Calculated properties

Within BEEF-vdW, Se at the C position (Se_C) in Cr₄AuGaC₂ (space group P-6m2) (on 1 of 8 sublattice sites) (remark: doubtful) is found to have a DOS spin polarization near E_F of 15.33 %, a net spin magnetization integrated over the cell of 8.747 μB and a maximum spin magnetic moment on a single atom of 2.427 μB.
Ni3GeSi2 (space group P21/m) was studied in SevenNet-0 (machine-learned potential), where its G_VRH equals 30.51 GPa, its Hill-averaged Young's modulus equals 86.30 GPa, its VRH Poisson's ratio equals 0.414, its longitudinal sound speed in the polycrystalline material equals 5.512 km s⁻¹, its S-wave velocity of the polycrystalline material equals 2.107 km s⁻¹ and its Debye characteristic temperature from elastic data equals 308.4 K.
CdHg₂Te₃ (010) (space group Cc) (13.8 Å thick film) was studied in N12, where its VBM depth below vacuum equals 4.71 eV.
BaRhCu₂ (11-20) (space group R-3m) (4.3 Å thick film) was studied in GGA-PBEsol, where its work function Φ equals 3.69 eV.
Within HSEsol, LaRuNAs (space group P4/nmm) is found to have a D(E) averaged from about 0.2 eV below to about 0.2 eV above E_F of 0.240 states/eV per atom.
Within PET-OMat-S (machine-learned potential), Si at the Bi position (Si_Bi) in Ba₂In₂Bi₂P (space group C2/m) (on 1 of 8 sublattice sites) is found to have a substitution energy of 1.11 eV.
Pt₂Sn (100) (space group I4/mmm) (9.8 Å thick film) was studied in GGA-PBEsol, where its D(E) averaged from about 0.2 eV below to about 0.2 eV above E_F equals 0.449 states/eV per atom.
Within HSEsol, Au substituting for Cu in Ba2Sr2Cu (space group P4/mmm) (12.5% Au) is found to have a D(E) averaged from about 0.4 eV below to about 0.4 eV above E_F of 0.870 states/eV per atom.
Within HISS+SOC, Ti₂RuAl₃ (space group P6₃/mmc) is found to have a theoretical E_gap of 0.00 eV.
Ti at the Zr position (Ti_Zr) in Zr₂MoB₆ (space group P6/mmm) (on 1 of 12 sublattice sites) was studied in GGA-PBEsol, where its substitution energy equals -0.03 eV.
Within HSE06, Y₂ScInN₄ (110) (space group Pmm2) (8.4 Å thick film) is found to have a surface formation energy of 2.22 J/m².
Within GGA-PBEsol, Hf₃NbCN₂ (010) (space group Imm2) (4.5 Å thick film) is found to have a surface formation energy of 1.75 J/m².
Within HSE06+D3, In₃GaSe₃S (space group Pmc2₁) is found to have a V/N of 28.2 Å³/atom.
Within r²SCAN, Bi₃SbSe₃ (space group P2₁/m) is found to have a theoretical width of the largest electronic gap close to E_F of 0.601 eV and a theoretical occupied-unoccupied gap of 0.601 eV.
Within PET-MAD-S 1.6 (machine-learned potential), Cd₃Zn₂SeTe₄ (11-20) (space group R3m) (8.8 Å thick film) is found to have a surface formation energy of 0.29 J/m².
A sheet of TiSTe (space group R-3m) (3-layer-thick film) was studied in r2SCAN+D3(BJ), where its D(E) averaged from about 0.2 eV below to about 0.2 eV above E_F equals 0.397 states/eV per atom.
Within HSE06, BaZnO2 (space group Pnma) is found to have a unit-cell edge length a of 6.061 Å, a lattice parameter b of 3.471 Å, a lattice parameter c of 12.48 Å, a calculated density of 5.935 g/cm3, a mean NN distance of 2.108 Å and a shortest interatomic distance of 1.883 Å.
Within GGA-PBEsol, RuCoNi (100) (space group C2/m) (15.7 Å thick film) is found to have a work function Φ of 4.74 eV.
magnesium selenate (MgSeO₄) (space group I-4) was studied in GGA-PBEsol, where its unit-cell edge length a equals 5.391 Å, its lattice parameter c equals 7.696 Å, its calculated density equals 2.484 g/cm3, its mean NN distance equals 1.700 Å and its shortest interatomic distance equals 1.649 Å.
Within PET-OMat-S (machine-learned potential), InAl₂AsSb₂ (space group Imm2) is found to have a bulk elastic modulus of 49 GPa.
Experimentally, Na2Ti6O13 (C2/m) has a band gap of 3.5 eV (powder). Within HSE06, disodium hexatitanate (Na₂Ti₆O₁₃) (space group P-1) is found to have a theoretical width of the largest electronic gap close to E_F of 4.652 eV and a theoretical occupied-unoccupied gap of 4.652 eV.
SrCaCo4Ga2B2 (space group C2) was studied in MACE-MPA-0 (machine-learned potential) (remark: doubtful: the cell and its end members may not have kept one structure), where its formation energy referenced to the F222 phases of SrCaCo₄Ga₄ and SrCaCo₄B₄ equals 82.59 meV atom⁻¹.
Zr at the Hf position (Zr_Hf) in Hf₂MoPt (space group P4/mmm) (on 1 of 16 sublattice sites) was studied in GGA-PBEsol, where its D(E) averaged from about 0.4 eV below to about 0.4 eV above E_F equals 0.643 states/eV per atom.
In experiments on BaCdO2 (Pnma), the volume is 16.86 Å³/atom (diffraction). BaCdO₂ (space group Pnma) was studied in r²SCAN, where its V/N equals 17.0 Å³/atom.
Within LDA, the (110) surface of half-Heusler ScNiSb (space group F-43m) (10.7 Å film) is found to have a VBM depth below vacuum of 3.85 eV.
Within HSE06, RbSrSb (100) (space group P4/nmm) (8.4 Å thick film) is found to have an electron affinity of 2.44 eV.
Ag₂GeS₃ (space group Cmc2₁) was studied in r²SCAN, where its threshold energy for strong absorption (10 per micrometer) equals 1.926 eV, its 589 nm reflectivity equals 24.69 %, its refractive index at 589 nm equals 2.849, its Im(ñ) at 589 nm equals 0.564, its refractive index at 193 nm equals 2.152 and its Im(ñ) at 193 nm equals 1.514.
Within r2SCAN-L, neutral He at an interstitial site (Heᵢ) in KAgHfF₆ (space group P312) (27 atoms/cell) is found to have a theoretical width of the largest electronic gap close to E_F of 3.597 eV and a theoretical occupied-unoccupied gap of 3.597 eV.
Sb substituting for Te in BaH2TeO2F4 (space group Pmn21) (1 in 4) was studied in r2SCAN+D3(BJ), where its net spin magnetization integrated over the cell equals 1 μB and its maximum spin magnetic moment on a single atom equals 0.191 μB.
Zn substituting for Au in Ti6PtAu (space group Pm-3) (1 in 4) was studied in HSE06, where its D(E) averaged from about 0.4 eV below to about 0.4 eV above E_F equals 0.756 states/eV per atom.
When Ag (Fm-3m) is measured, the mean surface energy is 1.086 J/m². 4H-elemental silver (11-20) (5.7 Å thick film) was studied in LDA (remark: doubtful: it includes the strain energy of another functional's geometry), where its surface formation energy equals 1.33 J/m².
Within MS-B86bl, Cd substituting for Bi in Pt5InBi (space group P4/mmm) (1 in 4) (remark: doubtful: it includes the strain energy of another functional's geometry) is found to have a substitution energy of 0.35 eV.